DFT (r2SCAN) gives orthorhombic Ba3GeS5 (space group Pnma) a cell volume per atom of 28.0 A^3/atom. When it is measured, the volume is 27.49 Å³/atom (296 K, diffraction).